Computed values

According to SevenNet-0 (machine-learned potential), Hf3Co2Si3 (hafnium cobalt silicide) in Cmcm, No. 63 has a formation energy per atom of -0.87 eV atom⁻¹.
At the GGA-PBE level, the Sr-Pd compound SrPd in Cmcm, No. 63 shows a formation energy per atom of -0.59 eV atom⁻¹.
According to r²SCAN, the Co-Al compound CoAl in R-3m, No. 166 (remark: doubtful: it includes the strain energy of another functional's geometry) has a formation energy per atom of -0.18 eV atom⁻¹. As measured, CoAl (ξ) has a formation enthalpy of -110 kJ/mol.
At the revPBE level, BaPTe3 in P21/c, No. 14 (remark: doubtful: it includes the strain energy of another functional's geometry) shows a formation energy per atom of -0.68 eV atom⁻¹.
According to PBE+U, SrInVO4 in Pnma has a formation energy per atom of -2.54 eV atom⁻¹.
According to DFT-LDA, WRuSi4 (tungsten ruthenium silicide) in C2/m, No. 12 has a formation energy per atom of -0.35 eV atom⁻¹.
According to r²SCAN, K3Sr in Pm-3m has a formation energy per atom of 0.12 eV atom⁻¹.
According to GGA-PBE, BeHg2Zn2O5 (beryllium mercury zinc oxide) in C2/m, No. 12 has a formation energy per atom of -0.93 eV atom⁻¹.
According to GGA-PBE, CuAu-ordered GaInP2 in P-4m2, No. 115 has a formation energy per atom of -0.34 eV atom⁻¹.
According to PET-MAD-S 1.6 (machine-learned potential), MgF2 in Imma (started as C2/m) has a formation energy per atom of -3.70 eV atom⁻¹. Measurements on MgF2 (P42/mnm) find a formation enthalpy of -1120 kJ/mol (298 K, thermochemical tables).
According to SevenNet-l3i5 (machine-learned potential), AgCuN (silver copper nitride) in P-6m2, No. 187 has a formation energy per atom of 0.70 eV atom⁻¹.
According to r²SCAN, Cd5S4Te in R3m, No. 160 (remark: doubtful: it includes the strain energy of another functional's geometry) has a formation energy per atom of -0.71 eV atom⁻¹.
At the GGA-PBEsol level, La2ScGaO6 in P4/mmm (remark: doubtful: it includes the strain energy of another functional's geometry) shows a formation energy per atom of -3.19 eV atom⁻¹.
According to GGA-PBE, SnO2 (tin oxide) in C2, No. 5 has a formation energy per atom of -1.28 eV atom⁻¹. Experimentally, SnO2 (rutile, P42/mnm) has a formation enthalpy of -2 eV/atom.
At the SCAN level, sederholmite (NiSe) (remark: doubtful: it includes the strain energy of another functional's geometry) shows a formation energy per atom of -0.23 eV atom⁻¹. In experiments on NiSe (phase not stated), the formation enthalpy is -14.1 kcal/mol (298 K).
At the LAK level, ThIrCd in P-62m (remark: doubtful: it includes the strain energy of another functional's geometry) shows a formation energy per atom of -0.69 eV atom⁻¹.
At the SevenNet-l3i5 (machine-learned potential) level, HfTiTaN3 (hafnium titanium tantalum nitride) in P3m1, No. 156 shows a formation energy per atom of -1.48 eV atom⁻¹.
According to PET-OMat-S (machine-learned potential), Ta3W2C5 in C2/m has a formation energy per atom of -0.28 eV atom⁻¹.
According to PBE+D3(BJ), W3NbS4Te4 in Pm has a formation energy per atom of -0.45 eV atom⁻¹.
According to DFT-LDA, ZrTiSi2 (zirconium titanium silicide) in Pmm2, No. 25 has a formation energy per atom of -0.58 eV atom⁻¹.
According to GGA-PBE, HoSmCo4P4 (holmium samarium cobalt phosphide) in P4/mmm, No. 123 has a formation energy per atom of -1.03 eV atom⁻¹.
At the MACE-MPA-0 (machine-learned potential) level, Hf2Si6C7Ge in P3m1, No. 156 shows a formation energy per atom of -0.10 eV atom⁻¹.
At the LAK level, MgSb2 (magnesium antimonide) in Amm2, No. 38 (remark: doubtful: it includes the strain energy of another functional's geometry) shows a formation energy per atom of 0.14 eV atom⁻¹.
At the SevenNet-0+D3(BJ) (machine-learned potential) level, Ga4SnSiO10 in Amm2 shows a formation energy per atom of -1.99 eV atom⁻¹.
According to GGA-PBEsol, HfWO5 (hafnium tungsten oxide) in Pm, No. 6 (remark: doubtful: it includes the strain energy of another functional's geometry) has a formation energy per atom of -2.71 eV atom⁻¹.
According to PET-OMat-S+D3(BJ) (machine-learned potential), MoWSSe3 in Cm, No. 8 has a formation energy per atom of -0.71 eV atom⁻¹.
At the WC level, Pd5CoGe3 (palladium cobalt germanide) in Amm2, No. 38 shows a formation energy per atom of -0.44 eV atom⁻¹.
At the GGA-PBEsol level, GeSn4C in P3m1, No. 156 shows a formation energy per atom of 0.73 eV atom⁻¹.
At the LAK level, SnGeTe2 in Fd-3m, No. 227 (remark: doubtful: it includes the strain energy of another functional's geometry) shows a formation energy per atom of 0.04 eV atom⁻¹.
At the GGA-PBEsol level, LaTiO3 (lanthanum titanium oxide) in P3m1, No. 156 (remark: doubtful: it includes the strain energy of another functional's geometry) shows a formation energy per atom of -2.91 eV atom⁻¹.
According to GGA-PBEsol, CrNbVN3 (chromium niobium vanadium nitride) in P-62c, No. 190 (remark: doubtful: it includes the strain energy of another functional's geometry) has a formation energy per atom of -1.04 eV atom⁻¹.
At the GGA-PBE level, Ca2Hf2SnCl5 (calcium hafnium tin chloride) in Immm, No. 71 (remark: doubtful: it includes the strain energy of another functional's geometry) shows a formation energy per atom of -1.33 eV atom⁻¹.